Calculated properties

When triclinic Sc2Si4O11 (P-1, No. 2) (-0.8% uniaxial strain parallel to [100]) is calculated with rev-vdW-DF2, the theoretical band gap is 4.1 eV.
When monoclinic Co3Fe2Ge (C2/m, No. 12) is calculated with DFT-HSE06, the theoretical band gap is 0.0 eV.
We ran HSE06+D3 on SO2 (P42/mbc) and found that its theoretical band gap is 6.1 eV.
When HfSn4S8Se2 (P3m1) is calculated with evGW0@PBEsol, the theoretical band gap is 1.5 eV.
We ran DFT-PBEsol on rhombohedral AlZnSbS (R3m, No. 160) (fixed CdAlSbS cell) and found that its theoretical band gap is 0.0 eV.
We ran DFT-HSE06 on trigonal SrSbAsO6 (P-31m, No. 162) and found that its theoretical band gap is 4.7 eV.
We ran PBE0 on tetragonal GaCd2LiS4 (I-42m, No. 121) and found that its theoretical band gap is 3.7 eV.
We ran HSE06@PBE on monoclinic ordered Ga0.75Al0.25N (Cm, No. 8) and found that its theoretical band gap is 3.7 eV. As measured, Ga0.75Al0.25N (alloy) has an optical gap of 4.2 eV (film, nanostructure, 10 K, approximate absorption edge, waveguide layer in GaN quantum dot heterostructure, photoluminescence excitation).
When orthorhombic Mo6Ta5Nb (Immm, No. 71) is calculated with DFT-HSE06, the theoretical band gap is 0.0 eV.
We ran SCAN on InGaAs2 (P3m1) and found that its theoretical band gap is 0.0 eV. Experiment gives Ga0.5In0.5As (alloy) a band gap of 0.8 eV (polycrystal, 100 K, direct, n = 5e16 to 2.5e18 cm-3, photoconductivity).
We ran DFT-r2SCAN on orthorhombic AlCr5V6 (Immm, No. 71) and found that its theoretical band gap is 0.0 eV.
We ran DFT-PBEsol on rhombohedral SnInPd (R3m, No. 160) and found that its theoretical band gap is 0.0 eV.
When Ca2Al2Te5 (P-3m1) (-1.6% biaxial strain in the (0001) plane) is calculated with HSE06+D3, the theoretical band gap is 1.2 eV.
We ran DFT-HSE06 on orthorhombic YbLiTe2 (Imma, No. 74) (remark: 4f levels left out) and found that its theoretical band gap is 1.0 eV.
When rhombohedral AlBiO3 (R3c, No. 161) (under uniaxial strain of +2.4% in the [11-20] direction, other dimensions fixed) is calculated with DSH, the theoretical band gap is 4.9 eV.
When tetragonal FeTiN (P4/nmm, No. 129) is calculated with DFT-HSE06, the theoretical band gap is 0.0 eV.
We ran rev-vdW-DF2 on trigonal VWSSe2Te (P3m1, No. 156) (fixed WMoSSe2Te cell) and found that its theoretical band gap is 0.0 eV.
When tetragonal PdSc5Si4 (P4/mmm, No. 123) is calculated with vdW-DF2, the theoretical band gap is 0.0 eV.
We ran HSEsol on rhombohedral TmCsO2 (R-3m, No. 166) (fixed RbTmO2 cell) and found that its theoretical band gap is 0.0 eV.
We ran DFT-HSE06 on La2AlInO6 (R-3) (on the lattice of La2ScAlO6) and found that its theoretical band gap is 6.3 eV.
When MgCdSc3Ag (I4/mmm) is calculated with DFT-HSE06, the theoretical band gap is 0.0 eV.
We ran DFT-HSE06 on monoclinic ordered Ta1.5Nb0.5O5 (Cm, No. 8) (8 GPa) (remark: doubtful: the cell's symmetry or starting geometry may have kept it from a lower structure) and found that its theoretical band gap is 4.0 eV.
We ran DFT-HSE06 on tetragonal In2Zn5S8 (I-4m2, No. 119) (-1.6% uniaxial strain parallel to [110]) and found that its theoretical band gap is 2.7 eV. When unstrained In2Zn5S8 (P3m1) is measured, the band gap is 2.88 eV (powder, diffuse reflectance).
We ran DD-RSH-CAM on rhombohedral Sb6TeO12 (R-3, No. 148) and found that its theoretical band gap is 4.9 eV.
We ran DFT-HSE06 on hexagonal WMnC2 (P63/mmc, No. 194) (fixed MnWN2 cell) and found that its theoretical band gap is 0.0 eV.
We ran DFT-HSE06 on monoclinic ScSbSTe2 (Cm, No. 8) and found that its theoretical band gap is 0.0 eV.
When C5RuSe5 (C2/c) is calculated with DFT-HSE06, the theoretical band gap is 1.8 eV.
We ran GW (G0W0@HSE06) on monoclinic ordered K2Na0.5Li0.5BP2 (Cm, No. 8) and found that its theoretical band gap is 3.3 eV.
We ran DFT (LDA) on cubic Cr7Ge (Pm-3, No. 200) (+1% equibiaxial strain in (111)) and found that its theoretical band gap is 0.0 eV.
We ran HSE12 on trigonal Al2NbZr3C2 (P3m1, No. 156) (fixed Zr3NbIn2C2 cell) and found that its theoretical band gap is 0.0 eV.
We ran GLLB-SC on orthorhombic PtCaO3 (Cmcm, No. 63) (sheared by +2.25% between the [100] and [010] axes) and found that its theoretical band gap is 2.3 eV.
We ran DFT-HSE06 on trigonal Y3P2Bi (P-3m1, No. 164) (2 GPa) and found that its theoretical band gap is 0.0 eV.